Calculated properties

Crystal, Symmetry, Case, Theory, Result, experiment
cubic Zn3Au4Sn, Im-3m, -, r2SCAN, volume per atom 17.0 Å³ per atom, -
dhcp palladium, P63/mmc, under uniaxial strain of -0.8% in the [11-20] direction, vdW-DF-cx, volume per atom 14.6 Å³ per atom, unstrained Pd (Fm-3m): volume 14.75 Å³/atom (diffraction)
orthorhombic ScRhPtPd, Pmmm, -, PBEsol, volume per atom 15.1 Å³ per atom, -
tetragonal Al3NAs2, I-4m2, under uniaxial strain of -1.5% in the [110] direction, PBEsol on HSE06 bands+SOC, "directionally averaged electron mobility at 300 K 1509 cm²/(V s); electron mobility μe in the loading direction at T = 300 K 1272 cm²/(V s); average electron mobility perpendicular to the stress at 300 K 1628 cm²/(V s); directionally averaged hole mobility at 300 K 265.6 cm²/(V s); μh along the stress axis at 300 K 374.2 cm²/(V s); mean transverse hole mobility μh (⊥ loading axis, T = 300 K) 211.3 cm²/(V s)", -